InAsF6 (R-3): calculated and measured properties

Lattice constant a
- calculated, hybrid DFT (HSE06): 7.653 Å
- calculated, DFT (r2SCAN): 7.448 Å
- measured: 7.58 Å (powder X-ray diffraction)

Lattice constant c
- calculated, DFT (r2SCAN): 7.564 Å
- calculated, hybrid DFT (HSE06): 7.821 Å
- measured: 7.746 Å (single crystal, 200 K, single-crystal X-ray diffraction)
- measured: 7.9 Å (powder X-ray diffraction)